Calculated properties

Al3 As6 Ga2 In1 [Pm, monoclinic]; PBEsol; formation energy -0.34 eV per atom
C2 Si1 Ti1 [P3m1, trigonal]; SevenNet-l3i5 (machine-learned potential); formation energy -0.15 eV per atom
Mo1 Ru1 Se2 Te2 [P2/m, monoclinic]; LDA (remark: doubtful: it includes the strain energy of another functional's geometry); formation energy -0.25 eV per atom
SbFeO2S [Pmm2]; optB88-vdW (remark: doubtful: it includes the strain energy of another functional's geometry); formation energy -0.78 eV per atom
Ca1 Cd1 Zn10 [P6/mmm, hexagonal]; PET-OMAD-S (machine-learned potential); formation energy -0.07 eV per atom
WMoO6 [P4/mmm]; PBEsol; formation energy -2.07 eV per atom
Al3 Ga1 O8 Zn2 [Cm, monoclinic]; SevenNet-l3i5 (machine-learned potential); formation energy -2.30 eV per atom
Hf1 Se8 Zr3 [Pmmm, orthorhombic]; r2SCAN; formation energy -1.19 eV per atom
F4 Fe1 Rb1 [Pmmn, orthorhombic]; PBE+U; formation energy -2.85 eV per atom
Ca1 Hf2 O6 Pb1 [Amm2, orthorhombic]; LDA (remark: doubtful: it includes the strain energy of another functional's geometry); formation energy -3.29 eV per atom
Br5 I1 K2 Pb1 Sn1 [Pmmm, orthorhombic]; PBEsol; formation energy -1.23 eV per atom
As1 Br1 Cd1 Hg1 [R3m, rhombohedral]; PBEsol; formation energy -0.22 eV per atom
B5 In1 N6 [P-6m2, hexagonal]; LDA (remark: doubtful: it includes the strain energy of another functional's geometry); formation energy 0.02 eV per atom
D024 HfPd3; r2SCAN; formation energy -0.89 eV per atom [experiment: formation enthalpy -354 kJ/mol (powder, direct synthesis calorimetry)]
Nb1 O8 Zr3 [I4/mmm, tetragonal]; PBEsol (remark: doubtful: it includes the strain energy of another functional's geometry); formation energy -3.21 eV per atom
La4 N2 O3 [Pnnm, orthorhombic]; PBE; formation energy -2.38 eV per atom